Simulation summary

Q: What does DFT (PBEsol) give for half-Heusler LuPtBi [F-43m, no. 216]?
A: The cell parameter a is 6.580 Å.
As measured, LuPtBi (F-43m) has a = 6.58 Å (half-Heusler (MgAgAs type), single crystal, X-ray diffraction).

Task: estimate the B3LYP result for brownmillerite Sr2Co2O5 [Ima2, no. 46].
Answer: mean atomic volume 14 Å³/atom
When it is measured, the volume is 13.36 Å³/atom (diffraction).

Q: What does HSE06+D3 give for Heusler Ru2MnSi (remark: in its own antiferromagnetic order)?
A: The net magnetic moment μ is 0.0 μB per atom.

Q: What does DFT (PBEsol) give for B2 YRh [Pm-3m]?
A: The formation energy per atom is -0.8 eV/atom.
In experiments on it, the formation enthalpy is -152 kJ/mol.

Task: estimate the vdW-DF3-opt2 result for EuB6 (europium hexaboride) [Pm-3m, no. 221].
Answer: Eu spin moment 6.65 Bohr magnetons

Task: estimate the revPBE+D3 result for rock-salt europium monoselenide [Fm-3m, no. 225].
Answer: formation energy per atom -2.1 eV/atom
When EuSe (Fm-3m) is measured, the formation enthalpy is -392.4 kJ/mol (rock-salt, 298 K).

Q: What does DD-r2SCANH with spin-orbit coupling give for Ruddlesden-Popper distrontium titanate [I4/mmm, no. 139] (r²SCAN-relaxed geometry)?
A: The theoretical E_gap is 4.3 eV.
In experiments on it, the band gap is 3.25 eV (powder, photoelectrochemical photocurrent spectrum).

Q: What does r2SCAN0 give for β-LiAl [Fd-3m]?
A: The cell parameter a is 6.325 Å.
As measured, LiAl (Fd-3m) has a = 6.37 Å (δ, cubic).

Task: estimate the HSE06 hybrid DFT result for La5Ge3 [P63/mcm, no. 193].
Answer: La spin moment 0.00 Bohr magnetons

Task: estimate the PBEsol-1/2 result for anosovite-type tritantalum pentanitride (r²SCAN-relaxed geometry).
Answer: theoretical smallest direct gap 3.09 eV

Q: What does LAK give for Cr2(SO4)3 (chromic sulphate) [R-3, no. 148] (remark: in its own antiferromagnetic order)?
A: The net magnetic moment μ is 0.0 μB per atom.

Q: What does AM05 give for orthorhombic PtSi [Pnma]?
A: The cell parameter a is 5.571 Å, the lattice parameter b is 3.591 Å and the c-axis length is 5.910 Å.
Measurements on it find a = 5.595, b = 3.603, c = 5.932 Å (diffraction, on the paper's own axes).

Task: estimate the HSE06 hybrid DFT result for RbCaF3 (rubidium calcium trifluoride) [Pm-3m, no. 221].
Answer: theoretical smallest direct gap 8.71 eV
When it is measured, the band gap is 10.9 eV.

Task: estimate the RPBE result for tetragonal CsO2 [I4/mmm].
Answer: cell parameter a 4.646 Å and c-axis length 7.677 Å
Measurements on CsO2 (I4/mmm) find a = 6.25 Å (C11, CaC2 type, face-centred tetragonal cell).

Q: What does HSE06+D3 give for ScCu2 [I4/mmm, no. 139]?
A: The mean atomic volume is 14 Å³/atom.

Q: What does LAK give for Cu4O3 [I41/amd]?
A: The cell parameter a is 5.923 Å and the c-axis length is 9.949 Å.
In experiments on it, a = 5.84, c = 9.93 Å (paramelaconite, tetragonal).

Task: estimate the HSEsol result for CsSbSe2 [P21/c, no. 14].
Answer: theoretical E_gap 1.9 eV

Q: What does r2SCAN meta-GGA give for layered LiCoO2 [R-3m]?
A: The compression modulus is 168 GPa.
Experiment gives it a bulk modulus of 141 GPa (layered rhombohedral (O3), powder, 300 K, high-pressure synchrotron XRD).

Task: estimate the r2SCAN+D4 result for FeTe2O5Br [P21/c, no. 14].
Answer: mean atomic volume 17 Å³/atom
In the lab, FeTe2O5Br (P21/c) shows a volume of 16.67 Å³/atom (291 K, diffraction).

Q: What does HSE06+D3 give for LiSn2As2 [R-3m, no. 166]?
A: The formation energy per atom is -0.3 eV/atom.

Q: What does PBE0 give for double perovskite barium magnesium tungstate [Fm-3m, no. 225] (r²SCAN-relaxed geometry)?
A: The theoretical E_gap is 5.1 eV.

Task: estimate the HSE06+D3 result for KI [Fm-3m] (remark: without LO-TO splitting).
Answer: highest phonon wavenumber at q = 0 (without LO–TO splitting) 115 cm⁻¹
Experimentally, KI (Fm-3m) has a highest zone-centre phonon of 101 cm⁻¹ (film, far-infrared transmission).

Q: What does B3LYP give for NaH3Se2O6 (sodium trihydrogen selenite) [P21/c, no. 14]?
A: The mean atomic volume is 13 Å³/atom.

Task: estimate the HSE06 hybrid DFT result for Fe2B2O5 (iron(II) pyroborate) [P-1, no. 2].
Answer: theoretical E_gap 3.5 eV
In the lab, Fe2B2O5 (P-1) shows a band gap of 3.6 eV (absorption edge from diffuse reflectance).

Q: What does vdW-DF-cx give for pyrite-type ruthenium(IV) sulfide [Pa-3, no. 205]?
A: The formation energy per atom is -0.7 eV/atom.
In experiments on it, the formation enthalpy is -47 kcal/mol, or -0.679 eV/atom (298 K).

Q: What does r2SCAN+U+rVV10 give for Rb2CuCl4 [Cmce]?
A: The Cu spin moment is 0.59 Bohr magnetons.

Task: estimate the optB88-vdW result for CeB6 (cerium hexaboride) [Pm-3m, no. 221].
Answer: isotropic shear modulus 123 GPa, Young's modulus (isotropic average) 297 GPa, ν (polycrystalline) 0.207, elastic stiffness constant C11 474 GPa, elastic stiffness constant C12 16.1 GPa and elastic stiffness constant C13 16.1 GPa
Measurements on CeB6 (Pm-3m) find a C11 of 472 GPa (experiment of Nakamura et al. 1994) and a C12 of 16 GPa (CsCl-type).

Q: What does RPBE give for β-Bi2Mo2O9 (remark: of the electrons alone, at long wavelengths)?
A: The RI is 2.17 and the double refraction is 0.0283.

Q: What does vdW-DF3-opt2 give for Zn2SiO4 [R-3]?
A: The formation energy per atom is -2.2 eV/atom.
Experiment gives it a formation enthalpy of -1643.1 kJ/mol (298 K).

Q: What does r2SCANh give for Sr(NO3)2 [Pa-3]?
A: The isotropic shear modulus is 13.7 GPa, the Young's modulus (isotropic average) is 36.6 GPa, the ν (polycrystalline) is 0.335, the elastic stiffness constant C11 is 48.1 GPa, the elastic stiffness constant C12 is 31.4 GPa and the elastic stiffness constant C13 is 31.4 GPa.
Experiment gives it a shear modulus of 11.5 GPa (293 K, Hill average of single-crystal elastic constants), a Young's modulus of 30.9 GPa (293 K, Hill average of single-crystal elastic constants), a Poisson's ratio of 0.302 (298 K, Hill average of single-crystal elastic constants), a C11 of 42.55 GPa (cubic, single crystal, 293 K) and a C12 of 29.21 GPa (cubic, single crystal, 293 K).

Task: estimate the r2SCAN-L result for ferruccite (sodium borofluoride).
Answer: cell parameter a 6.780 Å, lattice parameter b 6.081 Å and c-axis length 6.772 Å
As measured, NaBF4 (Cmcm) has a = 6.837, b = 6.262, c = 6.792 Å (diffraction, on the paper's own axes).

Q: What does SCAN give for Pd2Al [Pnma, no. 62]?
A: The cell parameter a is 5.394 Å, the lattice parameter b is 4.046 Å and the c-axis length is 7.762 Å.